Crystal, Symmetry, Method, Remark, Result, experimental value
Ca4MgTe5, No. 71, revTPSS, doubtful: it includes the strain energy of another functional's geometry, formation energy -1.57 eV/atom, -
Y6Al2C, No. 225, PET-OMAD-S (machine-learned potential), -, shear modulus (Hill average) 41.39 GPa; Young's modulus (Hill average) 99.95 GPa; elastic constant C11 99.47 GPa; elastic constant C12 35.67 GPa; elastic constant C44 49.27 GPa; Poisson's ratio (Hill average) 0.207, -
PdAu3, No. 139, DFT (PBEsol), -, "density of states within about 0.2 eV of the Fermi level 0.319 states/eV per atom; Drude plasma energy (mean over directions) 7.258 eV; Drude plasma energy (in the basal plane) 7.223 eV; Drude plasma energy (along c) 7.327 eV; resistivity times mean free path, ρλ (mean over directions) 9.562 10⁻¹⁶ Ω m²; resistivity times mean free path, ρλ (in the basal plane) 9.506 10⁻¹⁶ Ω m²", -
PdCd2Au, Fmmm, r2SCAN meta-GGA, -, lattice constant a 6.201 Å; lattice constant b 6.144 Å; lattice constant c 7.469 Å; density 12.33 g/cm³; mean distance to the nearest neighbour 2.872 Å; mean distance from Au to its 12 nearest neighbours 2.944 Å, -
NaLiRaSnSe4, No. 82, mBEEF, -, volume 29.7 Å³/atom, -
NiAsSe, Pmn21, SevenNet-l3i5 (machine-learned potential), -, volume 17.4 Å³/atom, NiAsSe (P213): volume 16.66 Å³/atom (diffraction)
GaAl2P3, Immm, GFN1-xTB (tight binding), -, lowest optical phonon at the zone centre (negative if imaginary) 104.1 cm⁻¹, -
Sc2RuNi, No. 225, vdW-DF-C09, -, elastic constant C44 67.45 GPa; Poisson's ratio (Hill average) 0.306; longitudinal speed of sound in a polycrystal 5.900 km/s; transverse speed of sound in a polycrystal 3.118 km/s; elastic Debye temperature 416.2 K, -
WTiSiGe3, No. 5, GAM, doubtful: it relaxed to a cell whose proportions differ from the given one's by over 8%, computed band gap 0.00 eV, -
LiInS, Cmcm, DFT (PBEsol), -, computed band gap 0.00 eV, -
RbN3, No. 123, PET-MAD-S 1.6 (machine-learned potential), -, formation energy -0.22 eV/atom, "RbN3 (I4/mcm): formation enthalpy -0.4184 kJ/mol (298 K, tabulated standard enthalpy of formation)"
YPd6Si, No. 123, r2SCAN-L, doubtful: it includes the strain energy of another functional's geometry, formation energy -0.57 eV/atom, -